First-principles data

Within PBEsol, AlZrCN (space group R3m) is found to have a volume of 10.8 Å3/atom. Within PET-OMAD-S (machine-learned potential), α-CsCl (space group Pm-3m) is found to have a volume of 33.5 Å3/atom. When it is measured, the volume is 35.04 Å³/atom (diffraction). Within PBE, bcc Nb is found to have a volume of 18.0 Å3/atom. As measured, it has a volume of 18.07 Å³/atom (diffraction). hexagonal close-packed Mg was studied in PBE+D3, where its volume equals 22.7 Å3/atom. When it is measured, the volume is 23.24 Å³/atom (diffraction). trigonal ScGaN2 (space group P3m1, No. 156) ((0001) plane strained biaxially by -1%) was studied in MACE-MPA-0 (machine-learned potential), where its volume equals 12.9 Å3/atom. half-Heusler ScNiSb was studied in PET-OMAD-S+D3(BJ) (machine-learned potential), where its volume equals 17.6 Å3/atom. rhombohedral SiTiN2 (space group R-3m, No. 166) was studied in r2SCAN, where its volume equals 8.6 Å3/atom. Within r2SCAN, AlB2-type TiB2 (space group P6/mmm) is found to have a volume of 8.5 Å3/atom. In the lab, it shows a volume of 8.59 Å³/atom (diffraction).